Ag1 La1 O4 Ti1 [P4/nmm, No. 129], at 9 GPa | DFT-HSE06 | a: 3.661 Å | unit cell dimension c: 13.10 Å | crystal density: 6.784 g/cm³ | mean nearest-neighbour distance: 2.038 Å | shortest La–X distance (X in the first shell): 2.351 Å | distance from La to its farthest first-shell neighbor: 2.635 Å; vs lab value: Ag1 La1 O4 Ti1 (P4/nmm) at ambient pressure: a = 3.747, c = 13.275 Å (diffraction)
Bi4 Hf1 Pt4 Zr2 [I-42m, No. 121], on the lattice of HfZr2Pt4Sb4 | DFT-r2SCAN | calculated lowest direct band-gap energy E<sub>dir</sub>: 0.994 eV
HfZr3CN2 [Imm2] | PET-OMAD-S (machine-learned potential) (remark: without LO-TO splitting) | ω<sub>max</sub>(Γ): 568 1/cm
Ag1 Al1 Cu1 Mn1 [F-43m, No. 216] | DFT-PBEsol | mean density of states in a window of roughly ±0.2 eV centred on E<sub>F</sub>: 0.341 states/eV per atom | average Fermi velocity: 7.671 10⁵ m/s | spin polarization near E<sub>F</sub>: -7.69 % | largest atomic spin magnetic moment: 3.529 μ_B | E<sub>MAE</sub> (easy axis > 0): 0.000 meV per atom | volumetric magnetocrystalline anisotropy K<sub>mc</sub> (positive for easy axis, negative for easy plane): 0.000 MJ/m³
SrPbZn2O2S2 [P3m1] | rev-vdW-DF2 | Hill-averaged shear modulus G<sub>H</sub>: 29.58 GPa | E<sub>VRH</sub>: 77.66 GPa | elastic stiffness coefficient c<sub>11</sub>: 112.8 GPa | elastic stiffness coefficient c<sub>12</sub>: 53.00 GPa | elastic stiffness coefficient c<sub>13</sub>: 49.07 GPa
Cs2NaSbO4 [I-4], at 0.5 GPa | DFT-r2SCAN | calculated lowest direct band-gap energy E<sub>dir</sub>: 3.471 eV
Cu3 O4 Zn1 [Pm-3n, No. 223] | DFT-r2SCAN | crystal density: 6.622 g/cm³ | mean nearest-neighbour distance: 1.975 Å | a: 5.434 Å | average Zn-site bond length (8 nearest neighbors): 2.353 Å
vacancy-ordered double perovskite cesium hexaiodotellurate | DFT-HSE06 | a: 11.98 Å | crystal density: 4.461 g/cm³ | mean nearest-neighbour distance: 3.222 Å; vs lab value: a = 11.709 Å (300 K, time-of-flight neutron powder diffraction), density 4.7 g/cm³ (cubic)
Hf1 Pb1 Rb2 Se4 [P2/m, No. 10] | PET-OMat-S (machine-learned potential) | bulk elastic modulus: 33 GPa
Hf2 Se3 Te3 Ti1 [Cm, No. 8] | rev-vdW-DF2 | E<sub>f</sub>: -1.1 eV per atom
K2S3 [Cmc21] | HSE12 | calculated lowest direct band-gap energy E<sub>dir</sub>: 2.851 eV
MoVPt2Se8 [P2] | PBEsol+DMFT | largest screened d-shell local moment in the paramagnetic phase: 0.976 μ_B | largest instantaneous d-shell magnetic moment: 2.039 μ_B | quasi-particle mass in units of the bare band mass: 1.920